Calculated properties

compound  symmetry  system  theory  result  experiment
ordered BaSe₀.₇₅S₀.₂₅  Pm3̄m  -  PBE  unit cell dimension a 6.603 Å; density ρ 4.719 g/cm3; average nearest-neighbour interatomic distance 3.302 Å  -
SrAl2HfO6  R32  at 12 GPa  PBEsol  unit cell dimension a 5.168 Å; lattice constant c 12.42 Å; density ρ 7.215 g/cm3; average nearest-neighbour interatomic distance 1.920 Å; average Hf-site bond length (3 nearest neighbors) 2.035 Å  -
Pt₃Zn₅  Pmm2  +0.75% (001) biaxial strain  PBE  unit cell dimension a 4.576 Å; lattice constant b 5.678 Å; lattice constant c 4.601 Å; density ρ 12.67 g/cm3; average nearest-neighbour interatomic distance 2.640 Å; shortest Zn nearest-neighbour distance 2.618 Å  -
KAuC₂N₂  R3̄  -  r2SCAN  unit cell dimension a 7.209 Å; lattice constant c 26.64 Å; density ρ 3.590 g/cm3; average nearest-neighbour interatomic distance 1.578 Å  a = 7.28, c = 26.36 Å, density = 3.452 g/cm³
CrI₃  -  isolated sheet  PBEsol  unit cell dimension a 6.815 Å; average nearest-neighbour interatomic distance 2.689 Å; distance between the outermost atomic planes 3.083 Å; shortest Cr nearest-neighbour distance 2.689 Å; maximum first-shell bond length around chromium 2.689 Å  -
Cu₂AuAg  Pmm2  -  PBEsol  unit cell dimension a 2.750 Å; lattice constant b 4.332 Å; lattice constant c 4.821 Å; density ρ 12.49 g/cm3; average nearest-neighbour interatomic distance 2.686 Å; shortest Ag nearest-neighbour distance 2.693 Å  -
ordered PtSe₀.₅Te₁.₅  Pm  -  r2SCAN  unit cell dimension a 5.531 Å; lattice constant b 3.974 Å; lattice constant c 6.869 Å; density ρ 9.370 g/cm3; average nearest-neighbour interatomic distance 2.631 Å; conventional unit-cell parameter β 90.37 degrees  -
LiTaO₃  Cmcm  -  PBEsol  unit cell dimension a 6.590 Å; lattice constant b 7.511 Å; lattice constant c 5.629 Å; density ρ 5.623 g/cm3; average nearest-neighbour interatomic distance 1.901 Å  LiTaO3 (3m, R3c): density = 7.45 g/cm³ (single crystal)
GeSi3  P3m1  +1.2% biaxial strain in the (0001) plane  PBEsol  unit cell dimension a 3.908 Å; lattice constant c 6.353 Å; density ρ 3.100 g/cm3; average nearest-neighbour interatomic distance 2.378 Å; shortest Si nearest-neighbour distance 2.366 Å; maximum first-shell bond length around silicon 2.415 Å  -
LaNi6Sn6  P6/mmm  -  PBE  unit cell dimension a 5.496 Å; lattice constant c 8.732 Å  -
Zr2HfTiO8  Immm  +1.6% biaxial strain in the (001) plane  PBEsol  unit cell dimension a 6.421 Å; lattice constant b 6.859 Å; lattice constant c 6.732 Å; density ρ 6.013 g/cm3; average nearest-neighbour interatomic distance 2.036 Å; shortest Zr nearest-neighbour distance 2.102 Å  -
In₂AlN₃  Cmc2₁  -  PBEsol  unit cell dimension a 10.19 Å; lattice constant b 5.864 Å; lattice constant c 5.447 Å; density ρ 6.095 g/cm3; average nearest-neighbour interatomic distance 1.981 Å  -
IrNi2Cu2Al5  Cm  +1% biaxial strain in the (001) plane  PBE  unit cell dimension a 12.16 Å; lattice constant b 4.074 Å; lattice constant c 6.795 Å; density ρ 6.718 g/cm3; average nearest-neighbour interatomic distance 2.462 Å; shortest Al nearest-neighbour distance 2.398 Å  -
ordered Hf₀.₂₅Ti₀.₇₅Si  Pmn2₁  -1.5% (001) biaxial strain  LDA  unit cell dimension a 3.572 Å; lattice constant b 12.80 Å; lattice constant c 5.035 Å; density ρ 6.269 g/cm3; average nearest-neighbour interatomic distance 2.451 Å; shortest Si nearest-neighbour distance 2.366 Å  -
Hf₄NiAs  P4/mcc  -  PBE  unit cell dimension a 6.477 Å; lattice constant c 5.347 Å  -
Al₃NPAs  P3m1  -2.4% (0001) biaxial strain  PBEsol  unit cell dimension a 3.569 Å; lattice constant c 9.232 Å; density ρ 3.274 g/cm3; average nearest-neighbour interatomic distance 2.131 Å; shortest P nearest-neighbour distance 2.271 Å; maximum first-shell bond length around phosphorus 2.349 Å  -
In12P6As3BiSb2  P1  -  PBEsol  unit cell dimension a 8.646 Å; lattice constant b 9.646 Å; lattice constant c 9.662 Å; density ρ 5.441 g/cm3; average nearest-neighbour interatomic distance 2.596 Å  -
LaYAlGaO₆  R3  -1.5% (0001) biaxial strain  PBE  unit cell dimension a 5.375 Å; lattice constant c 13.35 Å; density ρ 6.273 g/cm3; average nearest-neighbour interatomic distance 1.995 Å; shortest La nearest-neighbour distance 2.371 Å; maximum first-shell bond length around lanthanum 2.371 Å  -
TiVO₄  Cmmm  -  PBE  unit cell dimension a 6.518 Å; lattice constant b 6.578 Å; lattice constant c 2.906 Å; density ρ 4.340 g/cm3; average nearest-neighbour interatomic distance 1.937 Å; shortest Ti nearest-neighbour distance 1.945 Å  -
NdFe₄C  Pnma  -  PBE  unit cell dimension a 5.512 Å; lattice constant b 5.089 Å; lattice constant c 11.15 Å  -
WMoGe2Si2  Cm  +1% biaxial strain in the (001) plane  PBEsol  unit cell dimension a 8.086 Å; lattice constant b 4.647 Å; lattice constant c 9.169 Å; density ρ 9.276 g/cm3; average nearest-neighbour interatomic distance 2.620 Å; shortest W nearest-neighbour distance 2.585 Å  -
Fe₂PCl  P4mm  uniaxial strain ∥ [110]: +1%  rev-vdW-DF2  unit cell dimension a 3.457 Å; lattice constant c 5.640 Å; density ρ 4.389 g/cm3; average nearest-neighbour interatomic distance 2.312 Å; shortest P nearest-neighbour distance 2.282 Å; maximum first-shell bond length around phosphorus 2.282 Å  -
Hf₂Zr₂Se₄Te₃S  -  isolated sheet  PBEsol  unit cell dimension a 7.511 Å; lattice constant b 13.03 Å; average nearest-neighbour interatomic distance 2.664 Å; distance between the outermost atomic planes 3.439 Å; shortest Hf nearest-neighbour distance 2.513 Å; maximum first-shell bond length around hafnium 2.886 Å  -
Ga3PAs2  Cm  -  PBE  unit cell dimension a 14.87 Å; lattice constant b 3.994 Å; lattice constant c 9.545 Å; density ρ 4.751 g/cm3; average nearest-neighbour interatomic distance 2.428 Å; conventional unit-cell parameter β 105.9 degrees  -
InB₃N₂As₂  R3m  -  PBEsol  unit cell dimension a 3.263 Å; lattice constant c 31.97 Å; density ρ 5.494 g/cm3; average nearest-neighbour interatomic distance 1.768 Å; shortest As nearest-neighbour distance 2.014 Å; maximum first-shell bond length around arsenic 2.057 Å  -
WTaSe₃Te  P3m1  -  rev-vdW-DF2  unit cell dimension a 3.434 Å; lattice constant c 13.19 Å; density ρ 8.989 g/cm3; average nearest-neighbour interatomic distance 2.610 Å; shortest Se nearest-neighbour distance 2.560 Å; maximum first-shell bond length around selenium 2.604 Å  -
Cs₂GeF₆  Fm3̄m  -  PBE  unit cell dimension a 9.178 Å; density ρ 3.887 g/cm3; average nearest-neighbour interatomic distance 2.159 Å  a = 8.99 Å (K2PtCl6 type), density = 4.1 g/cm³ (298 K)
In₂PI  P3m1  -  PBE+D3(BJ)  unit cell dimension a 4.091 Å; lattice constant c 23.74 Å; density ρ 5.610 g/cm3; average nearest-neighbour interatomic distance 2.861 Å; shortest I nearest-neighbour distance 3.070 Å; maximum first-shell bond length around iodine 3.169 Å  -
FeSe  P6₃/mmc  ferromagnetic configuration  PBEsol  unit cell dimension a 3.720 Å; lattice constant c 4.888 Å; density ρ 7.643 g/cm3; average nearest-neighbour interatomic distance 2.458 Å  FeSe (NiAs type, P63/mmc): a = 3.64, c = 5.97 Å; FeSe (hexagonal, P63/mmc): density = 6.7 g/cm³ (298 K)
InGaAl2O6  Cm  +1.5% biaxial strain in the (010) plane  PBEsol  unit cell dimension a 12.51 Å; lattice constant b 3.043 Å; lattice constant c 5.979 Å; density ρ 5.018 g/cm3; average nearest-neighbour interatomic distance 1.861 Å; shortest O nearest-neighbour distance 1.776 Å  -
TiNb  Cmmm  -  PBE  unit cell dimension a 3.268 Å; lattice constant b 4.629 Å; lattice constant c 4.640 Å; density ρ 6.660 g/cm3; average nearest-neighbour interatomic distance 2.833 Å  -
full-Heusler TiCo₂Sn  -  -  PBEsol  unit cell dimension a 6.004 Å; density ρ 8.731 g/cm3; average nearest-neighbour interatomic distance 2.600 Å; shortest Sn nearest-neighbour distance 2.600 Å; maximum first-shell bond length around tin 2.600 Å  a = 6.077 Å, density = 8.49 g/cm³ (AlCu2Mn type, X-ray density)